[HSE06] LaY(BH4)6 (Fm-3, cubic): calculated band gap = 5.99 eV
[GW (G0W0 from r2SCAN)] SiC (silicon carbide) (Pnnm, orthorhombic): calculated band gap = 3.61 eV [experimental value: SiC (6H, P63mc): band gap 2.9 eV (300 K, indirect)]
[TASK] HgGa2Si6S2 (P-3m1, trigonal): calculated band gap = 1.36 eV
[HSE06] CuIn2AlO5 (P-6m2): calculated band gap = 1.97 eV
[r²SCAN] Pd2S (P4/mmm): calculated band gap = 0.00 eV
[HSE06] Ba5SrTe2O12 (P-1): calculated band gap = 5.17 eV
[HSE06] PdO2 (palladium dioxide) (Pbcn, orthorhombic): calculated band gap = 1.89 eV
[HSE06] CaSO4 (Pmn21): calculated band gap = 8.00 eV
[r2SCAN+rVV10] chalcopyrite zinc tin antimonide: calculated band gap = 0.25 eV [experimental value: band gap 0.4 eV (chalcopyrite, 298 K)]
[r²SCAN] MnCoP8 (C2/c, monoclinic): calculated band gap = 0.00 eV
[r²SCAN] CsBaVO4 (P212121, orthorhombic): calculated band gap = 4.41 eV
[r²SCAN] Y2InN (Cmcm, orthorhombic): calculated band gap = 0.00 eV
[HSE06] MnO2 (Pbcn): calculated band gap = 2.40 eV [experimental value: MnO2 (β, P42/mnm): band gap 0.26 eV]
[HSE06] Rb4Ba3Bi(CO3)4SeF3 (Pmm2, orthorhombic): calculated band gap = 1.51 eV
[HSE06] Ba2FeSbS5 (Pnma, orthorhombic): calculated band gap = 2.26 eV [experimental value: band gap 0.95 eV (orthorhombic Pnma, powder, UV-vis-NIR absorption)]
[r2SCAN+rVV10] BaSr2CaSnSeS4 (P1, triclinic): calculated band gap = 1.74 eV